Calculated properties

| formula | space group | system | method | result | observed |
|---|---|---|---|---|---|
| lutetium pyrosilicate (Lu$_2$Si$_2$O$_7$) | No. 96 | - | DFT-r2SCAN | modulus of rigidity (G) 82 GPa; tensile modulus 212 GPa | Lu2Si2O7 (C2/m): Young's modulus = 178 GPa |
| KYSiS4 | P21 | - | DFT-HSE06 | computed direct band gap 3.95 eV; computed SOC-corrected band gap 3.91 eV; crystal density 2.68 g/cm³; E$_{hull}$ (compound itself excluded from the hull) -35 meV/atom | - |
| Sc5Ge2 | C2/c | (20-1) surface | r2SCAN+rVV10 | surface energy 1.45 J m-2 | - |
| YTh5 | Cmmm | - | DFT-r2SCAN | modulus of rigidity (G) 35 GPa; tensile modulus 85 GPa | - |